Task: estimate the DFT (r2SCAN) result for nickel copper silicide (Ni4Cu3Si) (I4/mmm, #139).
Answer: root-mean-square Fermi velocity 5.54 10⁵ m/s, plasma frequency along a 4.79 eV, plasma frequency along b 4.79 eV and plasma frequency along c 6.43 eV

Q: What does r2SCAN (on a learned potential's structures, which DFT didn't relax again where its forces were small, with any size correction from that potential's own relaxations) give for FeIrO4 (Cmmm) (ion: O, by: vacancy, directions: 1)?
A: The migration barrier for O by vacancies along the easiest path is 1.33 eV.

Q: What does r2SCAN+rVV10 give for ReSbO6 (P21/m, #11)?
A: The bulk modulus is 82 GPa.

Task: estimate the the study of a defect in DD-RSH-CAM (with r2SCAN's lattice and size correction) result for tantalum-site zirconium in M'-yttrium tantalate.
Answer: defect's donor level by DD-RSH-CAM, below the conduction-band bottom 5.11 eV, defect's acceptor level by DD-RSH-CAM, above the valence-band top 1.96 eV and defect's deepest level by DD-RSH-CAM, from the nearer band edge 1.96 eV

Task: estimate the DFT (r2SCAN) result for titanium oxide (Ti4O5) (I4/m, #87).
Answer: energy of formation -2.95 eV/atom

Q: What does DFT (r2SCAN) give for intermetallic V3PdCu(001) (I4mm, #107)?
A: The adsorption energy of whole H2O in r2SCAN is -0.47 eV.

Task: estimate the DFT (r2SCAN) result for intermetallic MgNi6Ga6 (Immm, #71) (remark: the magnetic order is undecided).
Answer: net moment 0.05 μB/atom

Task: estimate the DFT (r2SCAN) result for the (21-30) face of scandium nickel telluride (Sc6NiTe2) (P-62m, #189).
Answer: surface energy 0.97 J/m2

Task: estimate the DFT (r2SCAN) result for tantalum iron silicide (Ta4Fe4Si7) (I4/mmm, #139).
Answer: volume 13.1 Å³/atom

Task: estimate the DFT (r2SCAN) result for Sc4SbS2(023) (Cmcm, #63).
Answer: surface energy 1.03 J/m2

Task: estimate the r2SCAN+U result for vanadium molybdenum oxide (V3MoO6) (R3, #146).
Answer: density 5.40 g/cm³ and energy above competing phases 14 meV/atom

Q: What does DFT (r2SCAN) give for Ag2CdSnSe3S (Cm)?
A: The electronic permittivity by r2SCAN is 8.82.

Q: What does hybrid DFT (HSE06) give for K2(H3PO4)(SeO4) (Pc, #7)?
A: The energy of formation is -1.55 eV/atom.

Task: estimate the hybrid DFT (HSE06) result for a neutral vacant oxygen site in scandium gallium oxide (ScGaO3) (P63cm, #185) (O-rich chemical potentials).
Answer: defect formation energy 4.60 eV

Task: estimate the DFT (r2SCAN) result for orthorhombic Mn2B (Fddd).
Answer: shear modulus 181 GPa and Young's modulus 428 GPa

Q: What does DFT (r2SCAN) give for the (100) face of lanthanum palladium silicide (LaPd3Si2) (C2/m, #12)?
A: The surface energy is 1.25 J/m2.

In experiments on YB2 (P6/mmm), the density is 5.07 g/cm³ (AlB2 type, calculated from lattice constants, X-ray density).
Task: estimate the DFT (r2SCAN) result for AlB2-type yttrium diboride (P6/mmm, #191).
Answer: density 5.04 g/cm³, energy above competing phases -5 meV/atom, cohesive energy 6.13 eV/atom and states at Fermi level 0.28 per eV per atom

Task: estimate the r2SCAN+rVV10 result for Mg2Ge2As3P(210) (C2, #5).
Answer: surface energy 0.85 J/m2

Task: estimate the DFT (r2SCAN) result for Co5Si3 (P63/mcm).
Answer: largest atomic moment 1.06 μB, magnetisation 0.63 T, size of the spin polarisation at Fermi level 53 % and lead of parallel spins over the best other order 31 meV per magnetic atom

Task: estimate the DFT (r2SCAN) result for beta-gallium oxyhydroxide.
Answer: bulk modulus 153 GPa

Q: What does DFT (r2SCAN) give for intermetallic Cu5Au4Al (P-1, #2)?
A: The volume is 14.2 Å³/atom.

Task: estimate the DFT (r2SCAN) result for an isolated Mg impurity in WC-type ruthenium monoboride.
Answer: heat of solution of Mg 2.08 eV, heat of solution of Mg at saturation 2.60 eV and change of volume by one atom of Mg 3.4 Å³

Q: What does DFT (r2SCAN) give for an isolated Ag impurity in W (tungsten) (Pm-3n, #223)?
A: The heat of solution of Ag on W's site is 2.22 eV, the heat of solution of Ag on W's site at saturation is 2.22 eV and the change of volume by one atom of Ag on W's site is -0.8 Å³.

Q: What does DFT (r2SCAN) give for intermetallic LaRhZn (Pnma, #62)?
A: The shear modulus is 27 GPa and the Young's modulus is 74 GPa.

Task: estimate the hybrid DFT (HSE06) result for Y16FeSe15S16 (P1, #1).
Answer: computed band gap 0.00 eV

Q: What does r2SCAN+rVV10 give for lead magnesium cadmium oxide (PbMgCdO4) (P4122, #91)?
A: The electrons' distance to the next band at their edge is 2.10 eV, the holes' least distance to the next band, among the states near their edge is 0.03 eV, the hole mass in the lightest direction is 1.52 mₑ, the hole mass in the heaviest direction is 4.64 mₑ, the distance from the holes' edge to the other spin's is 0.00 eV and the holes' distance to the next band at their edge is 0.26 eV.

Task: estimate the r2SCAN+U result for erbium neptunium oxide (Er2NpO6) (P42/mnm, #136) (remark: 4f moments left out; the magnetic order is undecided).
Answer: net moment 0.00 μB/atom

Task: estimate the HSE06 with spin-orbit coupling where it matters, at 300 K result for AgCd2InS4 (Pmn21) (carriers: holes).
Answer: density-of-states mass of the holes in HSE06 1.53 mₑ

In experiments on CaMgSi2O6 (C2/c), the volume is 10.96 Å³/atom (297 K, diffraction).
Q: What does HSEsol give for diopside (calcium magnesium metasilicate) (C2/c, #15)?
A: The volume is 10.8 Å³/atom.

Task: estimate the hybrid DFT (HSE06) result for zinc vanadium oxide (Zn4V2O9) (P21, #4).
Answer: energy of formation -1.96 eV/atom

Q: What does DFT (r2SCAN) give for copper mercury sulfide (Cu2Hg3S4) (C2/c, #15)?
A: The density is 7.34 g/cm³, the energy above competing phases is 47 meV/atom and the cohesive energy is 2.52 eV/atom.

Task: estimate the DFT (r2SCAN) result for the (001) face of MgV2O6 (magnesium metavanadate) (C2/m, #12).
Answer: surface energy 0.53 J/m2